* chalcopyrite CdGeAs2, uniaxial strain ε = +3% along [110]: SCAN volume 25.5 Å3/atom
* monoclinic ordered LuAl0.5In0.5O3 (space group No. 14): WC (remark: doubtful: it includes the strain energy of another functional's geometry) heat of formation -3.10 eV atom⁻¹
* Ti2Pt2PbSi (space group R3m): DFT-PBEsol (remark: doubtful) ε_s 26.8
* Ba2SrNiO4 (space group C2/c): DFT-HSE06 calculated energy band gap 3.40 eV
* Ti3Mo2Cu (space group P4/mmm): PET-OMat-S (machine-learned potential) volume 15.5 Å3/atom
* tetragonal InAl2N3 (space group No. 119), at p = 20 GPa: DFT-PBEsol wavenumber of the lowest-lying optical phonon at the Brillouin zone centre (negative if imaginary) 147.8 1/cm, directionally averaged lattice thermal conductivity κ_L at room temperature 104.6 W/mK, 300 K lattice thermal conductivity (LTC) transverse to the c axis 133.7 W/mK, isotropic average of the lattice thermal conductivity tensor at room temperature in the absence of isotopic disorder 105.4 W/mK
* tetragonal WFe2Ni (space group No. 123), at p = 2.5 GPa: DFT-r2SCAN ΔV/V -1.059 %
* hexagonal BaLiSi (space group No. 194): DFT-PBEsol wavenumber of the lowest-lying optical phonon at the Brillouin zone centre (negative if imaginary) 64.03 1/cm
* kesterite Ag2ZnSiSe4: PET-MAD-S 1.6 (machine-learned potential) heat of formation -0.47 eV atom⁻¹
* cubic Mg2Si (space group No. 225): rSCAN volume 21.1 Å3/atom [lab value: volume 21.22 Å³/atom (diffraction)]
* tetragonal ordered BaSr0.5Ca0.5Sb (space group No. 115): DFT-r2SCAN density 4.574 g/cm3, average nearest-neighbor distance 3.448 Å, lattice parameter along the a axis 5.071 Å, unit cell dimension c 9.116 Å, ⟨d_NN⟩ (Sr site, 8-fold coordination) 3.476 Å
* trigonal GaB3N3As (space group No. 156): LDA+SOC calculated energy band gap 0.00 eV
* Cs4Cd2SnSi (space group Amm2), on the lattice of Cs4Zn2SnSi: LC-ωPBE+SOC calculated energy band gap 4.27 eV
* Li2TlBiO4 (space group I-42m): DFT-PBEsol calculated energy band gap 1.11 eV
* trigonal MgZn2Te3 (space group No. 156): DFT-PBEsol calculated energy band gap 1.32 eV
* monoclinic BiSb3SeTe5 (space group No. 8): rVV10 volume 33.7 Å3/atom
* orthorhombic TeOCl2 (space group No. 29): r2SCAN+D3(BJ) (remark: doubtful: it relaxed to a cell whose proportions differ from the given one's by over 8%) wavenumber of the lowest-lying optical phonon at the Brillouin zone centre (negative if imaginary) 13.48 1/cm
* monoclinic CsK2Tl3I6 (space group No. 8): DFT-HSE06 calculated energy band gap 3.62 eV
* orthorhombic TaAl2 (space group No. 65): DFT-HSE06 N(E) within ~0.2 eV of E_F 0.341 states/eV per atom
* rhombohedral CdIn2GeO6 (space group No. 148), same cell size and shape as CdIn2SnO6: DFT-r2SCAN average nearest-neighbor distance 2.050 Å, ⟨d_NN⟩ (Ge site, 6-fold coordination) 1.973 Å
* cubic YZrZn2 (space group No. 225): rev-vdW-DF2 volume 20.1 Å3/atom
* cubic Ti2NbPd (space group No. 225): r2SCAN+SOC heat of formation -0.26 eV atom⁻¹
* monoclinic ordered SnS0.5Te0.5Se (space group No. 8): optPBE-vdW conduction-band effective mass 0.51 mₑ
* cubic AuGaSn (space group No. 216): SCAN N(E) within ~0.2 eV of E_F 0.284 states/eV per atom, average Fermi velocity 11.47 10⁵ m/s
* tetragonal CuInSiS4 (space group No. 82), (001) in-plane biaxial strain of +0.5%: DFT-PBEsol (remark: without LO-TO splitting) highest Γ-point phonon frequency 516 1/cm
* tetragonal W4Ru (space group No. 87): DFT-HSE06 calculated energy band gap 0.00 eV
* hexagonal TiIrAs (space group No. 189): LDA (VWN) calculated energy band gap 0.00 eV
* NaLaIn2I6 (space group R3): G0W0+BSE (remark: doubtful) ground-state direct-exciton binding energy 0.688 eV, real part of the complex refractive index at 589 nm with excitonic effects 2.113
* tetragonal ordered MgSe0.5Te0.5 (space group No. 122), (001) in-plane biaxial strain of -2.4%: DFT-HSE06 calculated minimum direct band gap 3.354 eV
* hexagonal ZrZnSi (space group No. 187): DFT-PBEsol volume 16.2 Å3/atom
* cubic Nb3Zn (space group No. 221): WC N(E) within ~0.2 eV of E_F 1.261 states/eV per atom
* trigonal RbCaSbCl6 (space group No. 149): DFT-PBEsol modulus of rigidity (Hill average) 4.84 GPa, Young's modulus E in the Hill approximation 12.92 GPa, elastic tensor component C11 26.55 GPa, elastic tensor component C12 16.42 GPa, elastic tensor component C13 9.19 GPa